rhombohedral NiV3O6 (10-17) in #146 by r²SCAN → surface formation energy 1.31 J/m^2
hexagonal barium sulfide in #194 by r²SCAN → bulk elastic modulus 44 GPa; vs experimental value: BaS (Fm-3m): bulk modulus 39.42 GPa (powder)
monoclinic Ag2ZnSiO4 in #7, V_O by the study of a defect in HSE06 (with r²SCAN+rVV10's lattice and size correction) → donor level below the CBM (HSE06) 1.26 eV, distance of the deepest anion-vacancy transition level from the closest band edge in HSE06 0.99 eV
rhombohedral GaGe2P in #160 by HSE → ΔEf -0.21 eV atom⁻¹